Computed values

Formula	Symmetry	System	expt.	Method	Remark	Result
CuPtSb	F-43m	neutral Cu vacancy, 24-atom cell, from the pure elements	-	optB86b-vdW	doubtful: it includes the strain energy of another functional's geometry	formation energy 0.30 eV
thortveitite-type indium digermanate	C2/m	Ge-site Rh, sublattice concentration 1/8	undoped In2Ge2O7 (C2/m): band gap 4.43 eV	r2SCAN	-	theoretical widest gap near the Fermi level 1.088 eV; theoretical gap between filled and empty levels 1.088 eV
TlYSSe(11-20)	P63mc	8.0 Å thick film	-	HISS	-	theoretical band gap 2.92 eV
Sn2Au3Pd4(010)	C2/m	8.3 Å thick film	-	r2SCAN	-	mean distance to the nearest neighbour 2.739 Å; distance between the film's outermost nuclei 6.341 Å; shortest distance between two atoms 2.678 Å
Fe2P-type Pt2Ge	P-62m	-	-	PBEsol	-	density of states within about 0.4 eV of the Fermi level 0.234 states/eV per atom; shear modulus (Hill average) 41.51 GPa; Young's modulus (Hill average) 116.7 GPa; elastic constant C11 253.3 GPa; elastic constant C12 193.1 GPa; elastic constant C13 190.6 GPa
AcCsS2(11-20)	R-3m	6.6 Å thick film	-	HSE06	-	surface energy 0.63 J/m2
PtMgLiSb(110)	F-43m	9.1 Å thick film	-	r2SCAN	-	density of states within about 0.2 eV of the Fermi level 0.124 states/eV per atom
NbW3Mo6	P21/m	(010) surface, 4.4 Å film	-	HSE06	-	theoretical band gap 0.00 eV
MnCs2Se2	Ibam	neutral native Se interstitial, 30 atoms/cell	-	PBEsol	not the ground state	net spin moment of the cell 30 μB; largest spin moment on one atom 4.214 μB
Pt4Nb4S15Br	P3m1	-	-	PBEsol+DMFT	-	largest lasting moment of a d shell in the paramagnet 0.311 μB; largest instantaneous moment of a d shell 1.686 μB
Al4Ga3As7	Cm	neutral vacancy on the Al sublattice (site 1 of 4), 28 atoms/cell	-	r2SCAN+D3(BJ)-ATM	doubtful: the moment doesn't fit the electron count, so bands are partly filled on this k-mesh	net spin moment of the cell 1.145 μB; largest spin moment on one atom 0.217 μB
Rh2Ta	Cmmm	-	-	optB88-vdW	-	theoretical band gap 0.00 eV
Al3Cu3NbTa	P4mm	Cu-site Co (next to 2 Al, 6 Cu, 2 Nb and 2 Ta), sublattice concentration 1/12	-	r2SCAN	-	substitution energy -0.02 eV
L12 CuAu3	-	Au-site Hf, 3.7% Hf doping	-	PBEsol	-	density of states within about 0.4 eV of the Fermi level 0.310 states/eV per atom
In2AlAs2Sb	I-4m2	S substituting for As, 1 in 10	-	r2SCAN	-	lattice constant a 4.326 Å; lattice constant c 18.34 Å; mean distance from the doped site to its 4 nearest neighbours 2.604 Å; change in volume per atom 0.581 %
KZn4P3	R-3m	-	volume 20.19 Å³/atom (200 K, diffraction)	r2SCAN	-	volume 19.9 Å³/atom
CuAuBa2(010)	Amm2	4.5 Å thick film	-	PBEsol	-	mean distance to the nearest neighbour 2.920 Å; distance between the film's outermost nuclei 3.120 Å; shortest distance between two atoms 2.650 Å
Ge4SiC	I-4m2	neutral Si-on-Ge antisite defect (next to 2 Ge and 2 Si), 30 atoms/cell	-	PBEsol	-	density of states within about 0.4 eV of the Fermi level 0.118 states/eV per atom
NiMo2W3(010)	Amm2	9.7 Å thick film	-	HISS	-	work function 4.15 eV
SnCd4S5	I4/mmm	neutral vacancy on the Cd sublattice (site 2 of 2), 50-atom cell, μi = μi(pure element)	-	optB88-vdW	doubtful: it includes the strain energy of another functional's geometry	formation energy 1.50 eV
MnSr2Ge2OS6	P-421m	Ge-site In, sublattice concentration 1/8	-	DD-r2SCANH	not the ground state	net spin moment of the cell 19 μB; largest spin moment on one atom 4.422 μB
GeSbTe3	R3m	free-standing 2D crystal, 2 layers thick	-	r2SCAN	doubtful	density of states within about 0.2 eV of the Fermi level 0.442 states/eV per atom
WAlO4	Cmmm	-	-	SCAN+rVV10	-	density of states within about 0.2 eV of the Fermi level 0.141 states/eV per atom
ZnCd4S4Te(100)	I-4m2	4.1 Å thick film	-	HSE06	-	ionization potential 5.60 eV